Compound  Space group  Case  experiment  Functional  Remark  Result
Hf2Zr3O10  I4/mmm  -0.5% biaxial strain in the (001) plane  -  DFT-PBE  -  hole effective mass (harmonic mean over directions) 0.743 m0; energy difference ΔE with respect to the unstrained lattice 1.186 meV atom⁻¹; average in-plane stress (σ$_{xx}$ + σ$_{yy}$)/2 (tensile > 0) -3.046 GPa
ordered Ga$_{0.25}$Al$_{0.75}$As$_{0.5}$Sb$_{0.5}$  #156  -  -  DFT-PBEsol  -  lattice parameter a 4.176 Å; cell length c 13.78 Å; ρ$_{calc}$ 4.342 g cm⁻³; nearest-neighbor distance averaged over all atoms 2.521 Å
CdGa$_{2}$Pb$_{2}$  #65  -  -  DFT-PBE  -  electronic DOS in a window of about ±0.2 eV centered on the Fermi energy 0.476 states/eV per atom
Al$_{2}$Pb  #225  -  -  DFT-r2SCAN  doubtful  electronic DOS in a window of about ±0.2 eV centered on the Fermi energy 0.237 states/eV per atom
AgIn$_{2}$NaS$_{4}$  #12  at 3 GPa  -  HSE06@PBE  -  calculated bandgap 2.1 eV
Cd$_{3}$S$_{5}$SeZn$_{3}$  #156  -  -  DFT (LDA)  -  formation energy from the elements -0.7 eV per atom
tellurium trioxide (TeO$_{3}$)  #167  at 5 GPa  -  PBE+D3(BJ)  without LO-TO splitting  highest Γ-point phonon frequency 676 cm^-1
AgCuAl2  P-6m2  -0.5% biaxial strain in the (0001) plane  -  EAM (force field)  doubtful: it relaxed to a cell whose proportions differ from the given one's by over 8%  energy difference ΔE with respect to the unstrained lattice 0.476 meV atom⁻¹; average in-plane stress (σ$_{xx}$ + σ$_{yy}$)/2 (tensile > 0) -0.987 GPa
Cu$_{2}$MnSn  #63  -2.25% biaxial strain in the (100) plane, other dimensions held  unstrained Cu2MnSn (Heusler, Fm-3m): ordered moment 4.1 μB (for Mn)  DFT-r2SCAN  -  electronic DOS in a window of about ±0.2 eV centered on the Fermi energy 0.397 states/eV per atom; degree of spin polarisation around E$_{F}$ -29.92 %; largest atomic spin magnetic moment 3.813 μB; energy difference ΔE with respect to the unstrained lattice 12.77 meV atom⁻¹; average in-plane stress (σ$_{xx}$ + σ$_{yy}$)/2 (tensile > 0) -6.188 GPa
CsN$_{2}$  #139  -  -  DFT-r2SCAN  without LO-TO splitting  highest Γ-point phonon frequency 2016 cm^-1
lithium nitride (Li$_{3}$N)  #191  -0.5% biaxial strain in the (0001) plane  -  DFT-PBEsol  -  calculated minimum vertical band gap 1.294 eV
InGaAl2O6  R3  -2.4% biaxial strain in the (10-10) plane  -  DFT-PBEsol  -  energy difference ΔE with respect to the unstrained lattice 14.14 meV atom⁻¹; average in-plane stress (σ$_{xx}$ + σ$_{yy}$)/2 (tensile > 0) -9.414 GPa
Ba$_{2}$CaS$_{6}$W  #87  -  -  CHGNet 0.3.0+D3(BJ) (machine-learned potential)  -  volume 24 A^3/atom
CdSeSnTe  #6  -  -  rev-vdW-DF2  -  calculated bandgap 0.0 eV
Co$_{3}$Mn  #65  -  -  DFT-PBE  -  volume 11 A^3/atom
CHf$_{4}$N$_{3}$  #221  -  -  DFT-PBEsol  -  electronic DOS in a window of about ±0.2 eV centered on the Fermi energy 0.265 states/eV per atom
CuAu  P4/mmm  on the lattice of CuIn  -  DFT-PBE  without LO-TO splitting  highest Γ-point phonon frequency 101 cm^-1
zinc phosphide (Zn$_{3}$P$_{2}$)  #224  at 1.5 GPa  -  DFT-r2SCAN  doubtful  electronic DOS in a window of about ±0.2 eV centered on the Fermi energy 0.083 states/eV per atom
cubic silver(I) oxide  -  -1.6% biaxial strain in the (001) plane  unstrained Ag2O (Pn-3m): volume 17.98 Å³/atom (diffraction)  MACE-MPA-0+D3(BJ) (machine-learned potential)  -  volume 18 A^3/atom
Mo$_{5}$Ru$_{3}$  #12  -  -  PET-MAD-S 1.6 (machine-learned potential)  -  minimum optical phonon frequency ω$_{min}$ at the Γ point (imaginary modes negative) -66.09 cm^-1
CoFe$_{4}$Ni$_{2}$Pd  #123  -  -  MACE-MPA-0 (machine-learned potential)  doubtful: it relaxed to a cell whose proportions differ from the given one's by over 8%  formation energy from the elements 0.1 eV per atom
Ge$_{2}$Te$_{5}$V$_{2}$  #164  -  -  rev-vdW-DF2  doubtful  electronic DOS in a window of about ±0.2 eV centered on the Fermi energy 0.832 states/eV per atom
MoSiC2  P3m1  +1% biaxial strain in the (10-10) plane  -  r2SCAN+SOC  -  volume 12 A^3/atom
4H-tin(IV) sulfide  #186  -  SnS2 (P-3m1): formation enthalpy -167 kJ/mol (298 K)  MACE-MPA-0+D3(BJ) (machine-learned potential)  -  formation energy from the elements -0.6 eV per atom
t-zirconium dioxide  -  -  band gap 5.8 eV (tetragonal)  DFT-PBEsol  -  calculated bandgap 4.0 eV
AsIn$_{3}$NP  #8  +0.8% uniaxial strain along [001]  -  DFT-PBE  -  volume 23 A^3/atom
ordered Mg$_{0.375}$Zn$_{0.625}$O  #6  Pm order with 42% unlike pairs  -  HSE06@PBE  -  calculated minimum vertical band gap 3.402 eV
ordered Hg$_{0.5}$Zn$_{0.5}$S  #156  +3% uniaxial strain along [11-20], other dimensions held  -  DFT-PBEsol  without LO-TO splitting  highest Γ-point phonon frequency 313 cm^-1
2H-zinc sulphide  -  -0.5% biaxial strain in the (0001) plane  unstrained ZnS (wurtzite 2H, P63mc): density 4.09 g/cm³ (X-ray density); unstrained ZnS (wurtzite, P63mc): a = 3.82, c = 6.238 Å  DFT-PBE  -  lattice parameter a 3.827 Å; cell length c 6.326 Å; ρ$_{calc}$ 4.033 g cm⁻³; nearest-neighbor distance averaged over all atoms 2.351 Å; shortest S–neighbor distance in the first coordination shell 2.351 Å; first-shell S bond distance (max.) 2.360 Å
Mn2AlSb  P21  +1.6% biaxial strain in the (100) plane  -  DFT-PBEsol  -  electronic DOS in a window of about ±0.2 eV centered on the Fermi energy 0.557 states/eV per atom; degree of spin polarisation around E$_{F}$ -35.67 %; largest atomic spin magnetic moment 2.399 μB
Pd3Nb2Se8  Pbam  +2% biaxial strain in the (001) plane, other dimensions held  -  DFT-PBEsol  -  electron effective mass 0.45 m0
ordered Ta$_{0.5}$Nb$_{0.5}$P  #156  -  -  PET-OMat-S (machine-learned potential)  without LO-TO splitting  highest Γ-point phonon frequency 436 cm^-1